Computed values

formula	space group	system	experimental value	theory	volume per atom [A^3/atom]
Zn<sub>4</sub>TeSe<sub>3</sub>	P-43m, No. 215	-	-	DFT-r2SCAN	24.0
HfZrN2	P4/mmm	-	-	rSCAN	11.7
Hf<sub>2</sub>WMoN<sub>4</sub>	C2/m, No. 12	+2.4% uniaxial strain along [010]	-	DFT-r2SCAN	11.0
AuRuV<sub>2</sub>O<sub>7</sub>	C2, No. 5	-	-	PET-OMat-S (machine-learned potential)	13.4
zinc-blende InP	F-43m	-	volume 25.41 Å³/atom (diffraction)	MS2	25.7
TaNbAsP	Pmm2, No. 25	+0.8% uniaxial strain along [010]	-	DFT-PBEsol	16.3
beta-Ge<sub>3</sub>N<sub>4</sub>	P6<sub>3</sub>/m, No. 176	+1% biaxial strain in the (0001) plane	-	PET-OMAD-S (machine-learned potential)	12.6
RbPbI<sub>2</sub>Br	P4/mmm, No. 123	at 1.5 GPa	-	DFT-PBEsol	42.7
MgZn5O6	C222	+1.5% uniaxial strain along [001]	-	SevenNet-0 (machine-learned potential)	12.4
Si<sub>2</sub>GeSn	Pmm2, No. 25	-	-	DFT (LDA)	23.4
NbSiC<sub>2</sub>	P6<sub>3</sub>mc, No. 186	P3m1 order with 50% unlike pairs	-	PET-OMAD-S (machine-learned potential)	12.2
Ga4TeSe2S	R3m	-	-	PET-MAD-S 1.6+D3(BJ) (machine-learned potential)	24.9